Task: estimate the HSE06 (on a learned potential's structures, which DFT didn't relax again where its forces were small, with any size correction from that potential's own relaxations, and in HSE06's lattice) result for FeGeAsO₆ (P3̄1c).
Answer: V_O hopping barrier E_mig for the easiest percolating pathway at the HSE06 level 1.80 eV

Task: estimate the DFT-r2SCAN result for the (201) surface of Sc₂MgSi₂ (P4/mbm).
Answer: ΔE_ads of undissociated CH₄ at the r²SCAN level -0.19 eV

Task: estimate the DFT-HSE06 result for In₅As₃Se₃ (Pmm2).
Answer: computed minimum direct band gap 0.86 eV, computed band gap with SOC 0.83 eV, theoretical density 5.24 g cm⁻³ and formation energy with respect to competing phases 10 meV/atom

Q: What does r2SCAN+U give for ZnNiAs₂O₇ (P2₁/c)?
A: The G is 44 GPa and the elastic modulus is 118 GPa.

Task: estimate the DFT-HSE06 result for C4S2F12 (P21/c).
Answer: computed minimum direct band gap 5.76 eV

Task: estimate the r2SCAN+rVV10 result for Ca₄LaTe₅ (R3̄m).
Answer: computed E_g 0.0 eV

Task: estimate the r2SCAN (on a learned potential's structures, which DFT didn't relax again where its forces were small, with any size correction from that potential's own relaxations) result for La₂MgSnO₆ (P2₁/c) (ion: O, by: vacancy, directions: 3).
Answer: 3D percolation barrier for vacancy-mediated O migration 0.95 eV

Q: What does r2SCAN+rVV10 give for the (0001) surface of SiAs (P63/mmc)?
A: The ionisation energy is 5.4 eV.

Task: estimate the DFT-r2SCAN result for GaHf6N4 (Cmcm).
Answer: cell volume per atom 14 Å³/atom

Q: What does r2SCAN+rVV10 give for KMnAs (P4/nmm)?
A: The maximum local magnetic moment is 4.06 μ_B, the spontaneous magnetization is 0.00 T and the ferromagnetic stabilization energy relative to the lowest competing magnetic order is -385.9 meV per magnetic atom.
Experimentally, it has an ordered moment of 4.03 μB (powder, for Mn, 14 K, neutron diffraction).

Q: What does r2SCAN+rVV10 give for the (112̄0) surface of Bi₂AsTe (R3̄m)?
A: The work function φ is 4.2 eV.

Q: What does DFT-r2SCAN give for the neutral sulfur vacancy in Y₄SbS₂ (Cmcm) (S-rich conditions)?
A: The E_f is 4.9 eV.

Task: estimate the the study of a defect (r2SCAN, against HSE06's band edges) result for a vanadium-for-gallium substitution in gallium orthotantalate (Pnc2).
Answer: defect formation energy at mid-gap under the most favorable growth conditions -0.09 eV

Q: What does DFT-r2SCAN give for the (121) surface of NbReSi (Ima2)?
A: The surface energy is 2.6 J m⁻².

Task: estimate the DFT-r2SCAN result for the (101) surface of LuSnO (P4/nmm).
Answer: work function φ 3.8 eV

Q: What does r2SCAN+rVV10 give for PtGe₇Te₁₆ (I4̄)?
A: The G is 14 GPa and the elastic modulus is 35 GPa.

Q: What does RPA, on RPBE's structures give for the (010) surface of MnPd2 (Pnma)?
A: The E_ads(H) from the RPA is -0.32 eV.

Task: estimate the HSE06+D3 result for CdIn₂GeSb₄ (I4̄2m).
Answer: computed minimum direct band gap 0.46 eV, computed band gap with SOC 0.24 eV, theoretical density 5.91 g cm⁻³ and formation energy with respect to competing phases 49 meV/atom

Q: What does DFT-r2SCAN give for the (100) surface of BaTi2O5 (Pnma)?
A: The surface energy is 0.8 J m⁻².

Task: estimate the DFT-r2SCAN result for Lu2RhAl4Si2 (I4/mmm).
Answer: G 64 GPa and elastic modulus 161 GPa

Task: estimate the RPBE result for the (111) surface of beta-molybdenum monoboride (Cmcm).
Answer: adsorption energy of intact N₂ (RPBE) -0.39 eV

Q: What does r2SCAN+U give for cubic hafnium vanadate (Pa3̄)?
A: The magnetic moment is 0.0 μB/atom.

Task: estimate the DFT-r2SCAN result for the (110) surface of Co₅Ni₄ (I4/mmm).
Answer: work function φ 4.6 eV

Q: What does DFT-HSE06 give for ZnGa₂GeN₄ (I4̄2m)?
A: The computed minimum direct band gap is 3.00 eV and the computed band gap with SOC is 3.00 eV.
As measured, ZnGa2GeN4 (alloy, P63mc) has a band gap of 3.02 eV.

Q: What does the study of doping limits (r2SCAN, against HSE06's band edges) give for CuBS₂ (I4̄2d)?
A: The n-type doping limit (E_CBM − E_F) is 1.49 eV, the p-type dopability limit above the valence band edge is -0.73 eV and the max(n-type doping limit below CBM, p-type doping limit above VBM) is 1.49 eV.

Task: estimate the DFT-r2SCAN result for Fe₄Ni (Fmmm).
Answer: surface energy of the most stable facet and termination 2.07 J m⁻² and work function Φ for the most stable facet and termination 4.75 eV

Task: estimate the DFT-HSE06 result for Zn₃WN₄ (Pmm2).
Answer: magnetic moment 0.0 μB/atom

Task: estimate the DFT-r2SCAN result for MgPd₂ (Fd3̄m).
Answer: E_f -0.4 eV/atom

Task: estimate the DFT-r2SCAN result for the (111) surface of Li15Pb4 (I-43d) (remark: on the Li3Pb side of (111), with the saddle 0.02 eV below the gas).
Answer: ΔE‡_diss from NH₃(g) (r²SCAN) 0.00 eV

Task: estimate the r2SCAN fit to orders, Monte Carlo result for gadolinium orthoniobate (C2/c) (transition: Néel).
Answer: Néel point from a spin-model fit to magnetic orders 2.0 K
As measured, GdNbO4 (C2/c) has a Néel temperature of 1.67 K.

Q: What does DFT-r2SCAN give for KCdAs (P4/nmm)?
A: The E_f is -0.6 eV/atom.

Task: estimate the r2SCANh result for Zn₁₅SnSi₁₆As₁₆P₁₆ (C2).
Answer: E_f -0.3 eV/atom